DFT results

PET-OMat-S (machine-learned potential) predicts that V_C× in zinc-blende carborundum (54-atom cell, Si-rich) has a formation energy of 3.0 eV.
PBEsol predicts that Sr2ZrTiO6 in Fm-3m has a volume of 13 Å³/atom.
PBE gives the (0001) surface of Te in P3121 (8.0 Å film) a work function of 4.6 eV. Experiment gives Te (P3121) a work function of 4.95 eV.
EAM (force field) gives the (1 0 0) gold surface in #139 (11.9 Å film) a surface energy of 1.5 J/m2. As measured, Au (Fm-3m) has a mean surface energy of 1.35 J/m².
optB88-vdW predicts that Ta3W5 in Pmmm has a formation energy of -0.1 eV/atom.
PET-MAD-S 1.6+D3(BJ) (machine-learned potential) predicts that the (1 1 0) SrBaF2Cl2 surface in #74 (8.6 Å film) has a surface energy of 0.6 J/m2.
MACE-MPA-0 (machine-learned potential) gives Ga3AlAs4 in #8 a formation energy of -0.4 eV/atom.
PBE predicts that cobalt digermanide in #164 has a volume of 15 Å³/atom.
MACE-MPA-0+D3(BJ) (machine-learned potential) predicts that H2ZnO2 in #164 has an elastic constant C44 of 32.46 GPa and a Poisson's ratio (Hill average) of 0.289.
PET-OMAD-S (machine-learned potential) gives Rh2WTi in #123 a formation energy of -0.4 eV/atom.
HSE06@PBE predicts that the (10-10) surface of wurtzite AlP in P63mc (16.6 Å film) has a calculated band gap of 2.6 eV. Experiment gives bulk AlP (zincblende, F-43m) a band gap of 2.45 eV (298 K, indirect).
r2SCAN gives V_N× (next to 1 Al, 3 Sc and 2 Y) in AlSc2YN4 in #10 (32-atom cell) a mean outward shift of the defect site's first shell of neighbours of 0.068 Å and a largest shift of a host atom of 0.172 Å.
PBE predicts that CoNiSi4 in I41/amd has a lattice constant a of 5.399 Å, a lattice constant c of 10.75 Å, a density of 4.874 g/cm³, a mean distance to the nearest neighbour of 2.327 Å and a shortest distance between two atoms of 2.324 Å.
WC gives PdBaLiH3 in #194 a hole mass (harmonic mean over directions) of 0.441 m_e.
PBEsol gives a sheet of AlB3N4 an electron affinity of 1.5 eV.
LDA gives V_Sb× in GST-124 in #166 (28-atom cell) a density of states within about 0.4 eV of the Fermi level of 0.489 states/eV per atom.
r2SCAN+D3(BJ) predicts that CuSn2CaO4 in #99 (remark: doubtful) has a density of states within about 0.4 eV of the Fermi level of 0.230 states/eV per atom.
r2SCAN+D3(BJ) predicts that GeCrTe3 in #148 has a volume of 28 Å³/atom. Measurements on it find a volume of 27.36 Å³/atom (270 K, diffraction).
r2SCAN gives Sc substituting for In in InAlN2 in P3m1 (1 in 9) (remark: doubtful: it includes the strain energy of another functional's geometry) a substitution energy of -3.7 eV.
LDA predicts that HfTiBN in R3m has a density of states within about 0.4 eV of the Fermi level of 0.259 states/eV per atom.
PBE+D3(BJ) predicts that F substituting for O (next to 2 Zn) in Sn3ZnO4 in Pmm2 (1 in 16) (remark: doubtful: the moment doesn't fit the electron count, so bands are partly filled on this k-mesh) has a net spin moment of the cell of 0.511 μB and a largest spin moment on one atom of 0.013 μB.
PBEsol gives C substituting for Si in Si in R-3m (under +1% of biaxial strain in the (111) plane, 1 in 32) a calculated widest gap near the Fermi level of 0.238 eV and a calculated gap between filled and empty levels of 0.238 eV. When undoped Si (phase not stated) is measured, the band gap is 1.12 eV (indirect, intrinsic).
r2SCAN predicts that N_O (1-fold site) in magnesium metavanadate in #38 (1 in 24) has a net spin moment of the cell of 1 μB and a largest spin moment on one atom of 0.519 μB.
PBEsol predicts that W2TaZrSi8 in #21 has a mean distance from Ta to its 14 nearest neighbours of 2.845 Å.
PBEsol predicts that the (0001) hexagonal tantalum disilicide surface (6.6 Å film) has a mean distance to the nearest neighbour of 2.586 Å, a distance between the film's outermost nuclei of 4.508 Å and a shortest distance between two atoms of 2.536 Å.
r2SCAN gives Mg substituting for Ti (site 1 of 2) in HfTiSi3Ge in Cm (1 in 4) a lattice constant a of 7.303 Å, a lattice constant b of 7.281 Å, a lattice constant c of 7.402 Å, a mean distance from the doped site to its 10 nearest neighbours of 2.749 Å and a change in volume per atom of 1.707 %.
PBEsol gives the (110) surface of TiTaRuCo in P4mm (8.6 Å film) a magnetic moment of 0.1 μB/atom.
PBEsol gives the (1 0 0) Si3CGe2 surface in #119 (5.4 Å film) a surface energy of 1.1 J/m2.
PBE+D3(BJ) predicts that Sb_W (site 2 of 4) in W4Se5Te3 in #156 (1 in 12) has a substitution energy of 3.6 eV.
PBE predicts that the (100) surface of HfTiSi2 in Pmn21 (5.5 Å film) has a work function of 4.0 eV.
PBE gives the (0 0 1) alpha-PbO2-type stannic oxide surface (5.3 Å film) an ionization potential of 7.2 eV. Measurements on SnO2 (P42/mnm) find an ionisation energy of 7.9 eV.
LDA gives InYGe2O7 in #5 a hole mass (harmonic mean over directions) of 1.238 m_e.